First-principles data

Formula	Symmetry	System	Functional	Remark	Result	experiment
tetragonal SrTiO3	-	-	SCAN0	-	computed max. energy gap near EF 4.436 eV; computed E_gap (HOMO-LUMO) 4.436 eV	band gap 3.22 eV (perovskite, single crystal, 8 K, photoluminescence)
Ag2HgI4	I-4	neutral mercury antisite on the silver site (site 1 of 2), 35-atom supercell, referenced to the pure elements	HSE06	doubtful: it includes the strain energy of another functional's geometry	formation energy E_f 1.10 eV	-
W3MoC2	P2/m	neutral tungsten vacancy defect (site 1 of 3), supercell size: 36 atoms	r2SCAN	-	avg. 1NN radial relaxation around the defect (+ outward, − inward) -0.035 angstrom; maximum change in position of a host atom 0.146 angstrom	-
Pb4SnS5	I4/m	(110) surface, 13.1 Å thick film	WC	-	electron affinity (EA) 3.27 eV	-
Pd2NiZn	Fm-3m	-	r2SCAN	-	electronic density of states near the Fermi level (within about 0.4 eV) 0.749 states/eV per atom; spin polarisation in the vicinity of the Fermi level -71.19 %; max. atomic spin moment ms 0.829 Bohr magnetons	-
chalcopyrite CdSnAs2	I-42d	substitutional lead impurity at the tin site, sublattice concentration 1/10	HSE06	doubtful	computed max. energy gap near EF 0.232 eV; computed E_gap (HOMO-LUMO) 0.232 eV	undoped CdSnAs2 (chalcopyrite, I-42d): band gap 0.26 eV (0 K)
BaMgAl3	I-4m2	substitutional lithium impurity at the magnesium site, sublattice concentration 1/9	MS-B86bl	-	electronic density of states near the Fermi level (within about 0.4 eV) 0.367 states/eV per atom	-
RhNiP	P-62m	(10-10) surface, 10.2 Å thick film	HSE06	-	electronic density of states near the Fermi level (within about 0.2 eV) 0.293 states/eV per atom	-